Simulation summary

With HSE06, we obtain for Cu2ZnSiS2Se2 (space group Fmm2) (-3% biaxial strain in the (001) plane) a calculated smallest direct gap of 2.143 eV, a strain energy Es of 11.26 meV atom⁻¹ and a direction-averaged in-plane stress σip (positive for tension) of -3.123 GPa.
With SCAN+rVV10, we obtain for cesium hydrogen fluoride (space group R-3m) an electron effective mass m* of 0.57 m_e.
Calculations on Pt2MnTi (space group I4/mmm) with LDA yield a density of electronic states g(E) within roughly 0.4 eV on either side of the Fermi level of 0.836 states/eV per atom, an electron spin polarization in an energy window around EF of -34.42 % and a maximum site-projected spin moment of 3.150 μ_B.
Calculations on zinc molybdenum oxide (space group P21/c) with LDA yield a calculated E_gap of 4.21 eV. In the lab, ZnMoO4 (P2/c) shows an optical gap of 3.17 eV (at an unstated temperature, by optical absorption, on a powder of microcrystals).
Calculations on K4NiP2S8 (space group P-1) with HSE06 yield a lowest optical-branch frequency at the BZ center (negative for an imaginary mode) of 38.03 cm^-1.
Calculations on SnGe2Br6 (space group C2/m) with rVV10 yield a Voigt–Reuss–Hill shear modulus of 8.32 GPa, a Young's modulus (Voigt–Reuss–Hill average) of 21.89 GPa and a Poisson's ratio (Hill) of 0.316.
With r2SCAN, we obtain for NbAl3 (space group Pm-3m) a ρ(300 K) of 22.3 μΩ·cm. Experiment gives NbAl3 (I4/mmm) a resistivity of 49 μΩ cm (293 K).
With PET-OMAD-S (machine-learned potential), we obtain for AlGa2InAs4 (space group Pmm2) ((001) plane strained biaxially by +1.6%) a strain energy Es of 3.240 meV atom⁻¹ and a direction-averaged in-plane stress σip (positive for tension) of 1.339 GPa.
Calculations on SnPb2CaTe4 (space group P2/m) (uniaxial strain ε = +2.4% along [001]) with r2SCAN (remark: without LO-TO splitting) yield a highest-frequency Γ mode without LO–TO splitting of 167 cm^-1.
With PBEsol, we obtain for GaYN2 (space group P-4m2) a formation energy per atom of -0.90 eV/atom.
With RS-DDH, we obtain for Zn5S4Se (space group Imm2) a calculated smallest direct gap of 3.164 eV.
Calculations on Au4Al3Ca (space group P4/mmm) (fixed CaMg3Au4 cell) with r²SCAN+D3(BJ)+SOC yield a density of electronic states g(E) within roughly 0.2 eV on either side of the Fermi level of 0.327 states/eV per atom.
With r2SCAN, we obtain for AlIn4N2As3 (space group R3m) a formation energy per atom of -0.05 eV/atom.
Calculations on Rb4AuBr3 (space group Cmmm) with r2SCAN yield a volumetric mass density of 3.872 g/cc, an average nearest-neighbor distance of 3.462 angstrom, a unit-cell edge length a of 9.829 angstrom, a unit-cell parameter b of 13.88 angstrom, a length of lattice vector c of 4.897 angstrom and a mean bond length at the Rb site for 6-fold coordination of 3.469 angstrom.
With PBEsol+DMFT, we obtain for Al2Mn2LaC (space group P4/mmm) (remark: doubtful: the result may owe much to the strain of another method's geometry) a largest screened d-shell local moment in the paramagnetic phase of 1.035 μ_B, a largest instantaneous d-shell magnetic moment of 2.170 μ_B and a ratio of the quasiparticle effective mass to the band mass of 2.387.
With MS2, we obtain for Ir2BaP2 (space group I4/mmm) a density of electronic states g(E) within roughly 0.2 eV on either side of the Fermi level of 0.517 states/eV per atom.
Calculations on TaWMo (space group Amm2) with r²SCAN+SOC yield a density of electronic states g(E) within roughly 0.2 eV on either side of the Fermi level of 0.432 states/eV per atom.
Calculations on HgCd7Se8 (space group P3m1) with PBEsol yield a bulk modulus K of 52 GPa.
Calculations on nickel cyanamide (space group R-3m) ((0001) plane strained biaxially by -3%) with HSE06 yield a net magnetic moment μ of 0.00 μB/atom.
With PBEsol, we obtain for Cu3Au-type CdPt3 (+1.6% biaxial strain parallel to (001), zero out-of-plane strain) a calculated E_gap of 0.00 eV.
With PBEsol, we obtain for YRa2SbO6 (space group Fm-3m) (remark: without LO-TO splitting) a highest-frequency Γ mode without LO–TO splitting of 714 cm^-1.
With PET-MAD-S 1.6 (machine-learned potential), we obtain for B20 nickel monosilicide (space group P213) (uniaxial strain ε = +1.2% along [001]) a lowest optical-branch frequency at the BZ center (negative for an imaginary mode) of 96.31 cm^-1.
Calculations on EuGe2-type barium silicide with PET-OMAD-S (machine-learned potential) yield a C44 of 49.34 GPa, a Poisson's ratio (Hill) of 0.234, a longitudinal acoustic velocity (polycrystalline average) of 4.717 km s⁻¹, a transverse sound velocity vt of the polycrystalline aggregate of 2.782 km s⁻¹ and a Debye temperature from elastic constants of 315.6 K. Experiment gives BaSi2 (Pnma) a longitudinal speed of sound of 4.1 km/s (measured sound velocity) and a Debye temperature of 260 K.
With PBEsol, we obtain for HgMg3Te4 (space group Amm2) (+1% uniaxial strain along [001]) (remark: doubtful) an average electronic part of the relative permittivity of 7.350 and an orientationally averaged refractive index in the long-wavelength limit of 2.711.
With r2SCAN, we obtain for In3AlP4 (space group P3m1) a cell volume per atom of 24.4 Å^3/atom.
Calculations on Cu2PtNiSr4P4 (space group Imm2) ((001) plane strained biaxially by +1%) with HSE06 (remark: doubtful) yield a density of electronic states g(E) within roughly 0.4 eV on either side of the Fermi level of 0.192 states/eV per atom.
With r2SCAN, we obtain for PbLi2GeS4 (space group I-42m) (uniaxial strain ε = -2.4% along [001]) a strain energy Es of 1.287 meV atom⁻¹ and a tension-positive uniaxial stress of -0.865 GPa.
With r2SCAN, we obtain for PbAuLiTe2 (space group P2/c) a mean bond length at the Li site for 8-fold coordination of 3.094 angstrom.
With AM05, we obtain for BiInY6O2 (space group Fm-3m) a density of electronic states g(E) within roughly 0.2 eV on either side of the Fermi level of 0.916 states/eV per atom.
Calculations on rubidium tellurite (space group P321) ((0001) plane strained biaxially by -0.75%) with HSE06 yield a unit-cell edge length a of 6.516 angstrom, a length of lattice vector c of 7.629 angstrom, a volumetric mass density of 4.102 g/cc, an average nearest-neighbor distance of 2.209 angstrom, a shortest Rb nearest-neighbour distance of 2.845 angstrom and a longest Rb–X distance (X = first-shell neighbor) of 3.234 angstrom.
Calculations on Ir2Sc3YMg4 (space group Amm2) with PET-OMAD-S (machine-learned potential) yield a cell volume per atom of 21.1 Å^3/atom.
Calculations on AgCdPO4 (space group I-4) with AM05 yield an electron effective mass m* of 0.41 m_e.